When monoclinic Pb$_8$S$_6$SeTe (space group #10) is calculated with r2SCAN, the computed widest gap near the Fermi level is 0.600 eV and the computed gap between filled and empty levels is 0.600 eV.
When rhombohedral Sc$_2$CdSnO$_6$ (space group #146) is calculated with r2SCAN, the computed widest gap near the Fermi level is 3.328 eV and the computed gap between filled and empty levels is 3.328 eV.
When a neutral W antisite on the Hf site in orthorhombic Hf$_2$WIrO$_8$ (space group #65) (supercell size: 24 atoms) is calculated with r²SCANh, the computed widest gap near the Fermi level is 0.641 eV, the computed gap between filled and empty levels is 0.641 eV, the net spin moment of the cell is 2 μB and the largest spin moment on one atom is 0.992 μB.
We ran LDA on a Ta-on-Hf substitution in tetragonal HfFe$_4$Ge$_6$ (space group #121) (site fraction 1/4) and found that its computed widest gap near the Fermi level is 0.237 eV and its computed gap between filled and empty levels is 0.000 eV.
We ran HSE06 on Cl substituting for Te (site 2 of 3) in CdHgSeTe (space group P1) (1 in 9) and found that its computed widest gap near the Fermi level is 0.442 eV and its computed gap between filled and empty levels is 0.000 eV.
We ran r²SCAN+SOC on the neutral calcium vacancy in CaBaGeS4 (space group P21/m) (supercell size: 56 atoms) and found that its computed widest gap near the Fermi level is 2.868 eV and its computed gap between filled and empty levels is 0.000 eV.
When a Sn-on-Co substitution in hexagonal Li$_2$Co$_3$NbO$_8$ (space group #186) (site fraction 1/6) is calculated with PBEsol (remark: doubtful), the computed widest gap near the Fermi level is 0.466 eV.
When Cl substituting for Br in Tl5Te2Br (space group I4/mcm) (1 in 4) is calculated with evGW0@r²SCAN, the computed widest gap near the Fermi level is 0.508 eV and the computed gap between filled and empty levels is 0.508 eV.
When Zn substituting for Cd (3-fold site) in Cd2InSbO6 (space group R3) (1 in 6) is calculated with HSE06, the computed widest gap near the Fermi level is 2.421 eV and the computed gap between filled and empty levels is 2.421 eV.
When a neutral vacant Te site (next to 3 In) in a sheet of InSbSeTe$_2$ (supercell size: 35 atoms) is calculated with HSEsol, the computed widest gap near the Fermi level is 0.924 eV.
We ran DSH on a Pb-on-Ge substitution in spinel nickel orthogermanate (site fraction 1/4) and found that its computed widest gap near the Fermi level is 2.735 eV, its computed gap between filled and empty levels is 2.735 eV, its net spin moment of the cell is 16 μB and its largest spin moment on one atom is 1.820 μB.
We ran r²SCAN+rVV10 on an Al-on-Sc substitution in monoclinic scandium orthoniobate (space group #12) (site fraction 1/6) and found that its computed widest gap near the Fermi level is 3.858 eV and its computed gap between filled and empty levels is 3.858 eV. In experiments on undoped ScNbO4 (monoclinic wolframite-type, P2/c), the band gap is 4.8 eV (powder, UV-vis diffuse reflectance).
We ran SCAN+rVV10 on a neutral S vacancy (site 3 of 4) in Mg2Zn3S4Se (space group Cm) (30-atom cell) and found that its computed widest gap near the Fermi level is 2.380 eV and its computed gap between filled and empty levels is 2.380 eV.
We ran HSE06 on neutral interstitial H in orthorhombic SnSiGe$_2$ (space group #38) (supercell size: 32 atoms) and found that its computed widest gap near the Fermi level is 0.395 eV and its computed gap between filled and empty levels is 0.000 eV.
When a neutral P antisite on the Ga site (next to 4 P) in orthorhombic Ga$_6$P$_4$SbAs (space group #21) (supercell size: 48 atoms) is calculated with PBEsol (remark: doubtful), the computed widest gap near the Fermi level is 0.206 eV.
We ran r2SCAN on triclinic Sr$_4$Hf$_3$TiO$_{12}$ (space group #2) and found that its computed widest gap near the Fermi level is 3.267 eV and its computed gap between filled and empty levels is 3.267 eV.
We ran HSE06 on a Mo-on-Nb substitution in rhombohedral Ba$_2$LaNbO$_6$ (space group #148) (site fraction 1/4) and found that its computed widest gap near the Fermi level is 2.176 eV, its computed gap between filled and empty levels is 1.538 eV, its net spin moment of the cell is 1 μB and its largest spin moment on one atom is 0.797 μB.
We ran PBEsol+D3 on an In-on-Si substitution in beta-distrontium silicate (space group #14) (site fraction 1/4) and found that its computed widest gap near the Fermi level is 2.782 eV and its computed gap between filled and empty levels is 0.612 eV.
When a Sn-on-Bi substitution in monoclinic NiBiF$_5$ (space group #15) (site fraction 1/4) is calculated with r²SCAN+rVV10 (remark: not the ground state), the computed widest gap near the Fermi level is 0.919 eV and the computed gap between filled and empty levels is 0.814 eV.
When a Cd-on-Tl substitution in trigonal Tl$_2$ZrF$_6$ (space group #164) (site fraction 1/6) is calculated with HSE06, the computed widest gap near the Fermi level is 3.010 eV, the computed gap between filled and empty levels is 1.800 eV, the net spin moment of the cell is 1 μB and the largest spin moment on one atom is 0.386 μB.
We ran sX-LDA on a Ga-on-In substitution in a sheet of InSiTe$_3$ (site fraction 1/6) and found that its computed widest gap near the Fermi level is 1.006 eV and its computed gap between filled and empty levels is 1.006 eV.
When a P-on-N substitution (site 2 of 4) in monoclinic YScN$_2$ (space group #10) (site fraction 1/12) is calculated with HISS, the computed widest gap near the Fermi level is 0.969 eV and the computed gap between filled and empty levels is 0.969 eV.
We ran BEEF-vdW on trigonal Pb$_2$Bi$_2$S$_3$Po$_2$ (space group #164) and found that its computed widest gap near the Fermi level is 0.347 eV and its computed gap between filled and empty levels is 0.347 eV.
When a neutral H interstitial in Ge2OF4 (space group Cc) (28-atom cell) is calculated with DD-r²SCANH (remark: doubtful), the computed widest gap near the Fermi level is 4.979 eV.